formula & space group & case & method & cell volume per atom [A^3/atom] & measured \\
\hline
monoclinic Ti$_{2}$HfBa$_{3}$P$_{6}$ & C2/m & - & DFT-PBEsol & 22.4 & - \\
cubic MoCaSrBaO$_{6}$ & F$\bar{4}$3m & - & PET-OMAD-S+D3(BJ) (machine-learned potential) & 13.9 & - \\
cubic CuMoNbTi & F$\bar{4}$3m & biaxial ε$_{∥}$ = +0.5%, (001) plane & AM05 & 15.2 & - \\
monoclinic SnCaCu$_{2}$Se$_{3}$S & Cm & - & DFT (LDA) & 24.0 & - \\
SiGeN2O & P1 & +1.5% biaxial strain in the (001) plane & DFT-r2SCAN & 12.5 & - \\
orthorhombic VW$_{3}$Se$_{4}$Te$_{4}$ & Pmm2 & - & rVV10 & 24.0 & - \\
Sn3SiGe4 & Amm2 & - & MS-PBEl & 27.2 & - \\
cristobalite-type AlPO4 & I-4 & - & N12-SX & 16.7 & AlPO4 (P3221): volume = 12.88 Å³/atom (298 K, diffraction) \\
cubic Au$_{5}$Sc & F$\bar{4}$3m & - & MS1 & 18.2 & - \\
CaTi2Ir3 & P4/mmm & - & DFT-PBEsol & 16.2 & - \\
tetragonal InLaCa$_{2}$O & P4/mmm & - & DFT-r2SCAN & 24.3 & - \\
monoclinic PbTiMg$_{2}$ & C2/m & - & DFT-PBEsol & 20.2 & - \\
monoclinic Al$_{2}$Sr$_{3}$As$_{4}$ & C2/c & under 1.5 GPa pressure & MACE-MPA-0 (machine-learned potential) & 26.4 & - \\
Hg6S2Te3Se & P1 & - & DFT-r2SCAN & 31.1 & - \\
tetragonal GaZn$_{2}$La$_{3}$ & P4/mmm & biaxial ε$_{∥}$ = +0.75%, (100) plane & DFT-HSE06 & 27.2 & - \\
monoclinic InLiCs$_{2}$I$_{4}$ & P2/m & - & DFT-PBEsol & 43.3 & - \\